DFT results

| Crystal | Space group | experiment | Theory | Remark | Result |
|---|---|---|---|---|---|
| sodium platinum hydride (Na2PtH6) | Fm-3m | - | HSE06 | - | net magnetic moment 0.00 μB/atom |
| MnSiN2 | Pna21 | - | r²SCAN | - | largest altermagnetic splitting 0.15 eV; mean altermagnetic splitting 0.024 eV; lead of the best altermagnetic order over the best other 35.8 meV per magnetic atom |
| Be3HCl5 | Cc | - | r²SCAN+rVV10 | - | formation energy -1.42 eV/atom |
| rubidium vanadium fluoride (RbVF6) | F-43m | - | r²SCAN+rVV10 | - | density 2.85 g/cm³; energy above competing phases 57 meV/atom; cohesive energy 4.46 eV/atom |
| lithium beryllium hydride (LiBeH3) | P-1 | LiBeH3 (Pnma): volume 6.30 Å³/atom (diffraction) | r²SCAN | - | volume 9.4 Å³/atom |
| Cs2Tl2SI2 | I4/mmm | - | r²SCAN+rVV10 | - | volume 47.5 Å³/atom |
| GdTaOs2 intermetallic | Fm-3m | - | r²SCAN | - | shear modulus 83 GPa; Young's modulus 221 GPa |
| cesium palladium bromide (Cs2PdBr6) | P63mc | - | HSEsol | - | net magnetic moment 0.00 μB/atom |
| Mn4AsBr5 | Cm | - | r²SCAN+U+rVV10 | - | volume 30.1 Å³/atom |
| sodium iron hydride (NaFeH3) | Pm-3m | - | PBEsol | - | largest atomic moment 1.52 μB; magnetisation 0.54 T; size of the spin polarisation at Fermi level 78 %; lead of parallel spins over the best other order 93 meV per magnetic atom |
| CoMoO(PO4) | C2/c | - | r²SCAN+U | - | net magnetic moment 0.00 μB/atom |
| rubidium cobalt oxide (RbCoO2) | I-42d | - | r²SCAN | - | net magnetic moment 0.00 μB/atom |
| KCeF4 | I41/amd | - | r²SCAN+U | the magnetic order is undecided | largest atomic moment 0.95 μB; magnetisation 0.12 T; lead of parallel spins over the best other order 0.0 meV per magnetic atom |
| Sr2FeNpO6 | P21/c | - | r²SCAN+U | - | volume 13.8 Å³/atom |
| LiMnPO4 | P21/c | LiMnPO4 (lithiophilite, Pnma): density 3.34 g/cm³ (specific gravity) | r²SCAN+U | - | density 2.97 g/cm³; energy above competing phases 29 meV/atom |
| SrLa2O3(O2) | P63/mmc | - | r²SCAN | - | volume 16.3 Å³/atom |
| Ce2GdTh6 intermetallic | I4mm | - | r²SCAN | - | shear modulus 31.2 GPa; Young's modulus 74 GPa |
| AlMoSCl4 | P4/n | - | r²SCAN+U+rVV10 | - | volume 22.2 Å³/atom |
| α-Gd2S3 | - | - | r²SCAN+rVV10 | - | calculated least direct gap 1.05 eV |
| magnesium gallium tantalum oxide (Mg2GaTaO6) | R3 | - | HSE06 | - | net magnetic moment 0.00 μB/atom |
| TaBe2 intermetallic | P6/mmm | - | r²SCAN | - | shear modulus 150 GPa; Young's modulus 352 GPa |
| nickel chromium chloride (Ni4CrCl10) | P-1 | - | r²SCAN+U+rVV10 | - | formation energy -1.09 eV/atom |
| iron scandium sulfide (Fe2ScS4) | C2/m | - | PBE | - | largest atomic moment 2.79 μB; magnetisation 0.00 T; size of the spin polarisation at Fermi level 0.0 %; lead of parallel spins over the best other order -380 meV per magnetic atom |
| YOCl | R-3m | YOCl (P4/nmm): formation enthalpy -1020 kJ/mol (powder, 298 K, oxide melt drop solution calorimetry) | r²SCAN+D4 | - | formation energy -3.50 eV/atom |
| Co3Rh intermetallic | P63/mmc | - | PBE | - | density 9.78 g/cm³; energy above competing phases 16 meV/atom; cohesive energy 5.18 eV/atom; states at Fermi level 0.95 per eV per atom |
| tin molybdenum sulfide (SnMo4S8) | F-43m | - | r²SCAN | - | density 5.15 g/cm³; energy above competing phases 69 meV/atom; cohesive energy 4.63 eV/atom |
| bismuth platinum iodide (BiPtI) | F-43m | - | HSE06 | - | calculated least direct gap 1.30 eV |
| CsLiSO4 | P63 | - | DD-r²SCANH with spin-orbit coupling | - | excess of the least direct gap over the band gap by DD-r2SCANH 0.02 eV |
| barium hafnium bromide (BaHfBr6) | P-1 | - | r²SCAN+rVV10 | - | density 5.00 g/cm³; cohesive energy 4.14 eV/atom |
| europium lutetium aluminum oxide (EuLuAl2O6) | Pmc21 | - | r²SCAN | - | volume 10.2 Å³/atom |
| SiH2F2 | P41212 | - | r²SCAN+D4 | - | calculated band gap 7.42 eV |
| CoICl | Pna21 | - | r²SCAN | - | largest atomic moment 2.40 μB; magnetisation 0.00 T; lead of parallel spins over the best other order -41 meV per magnetic atom |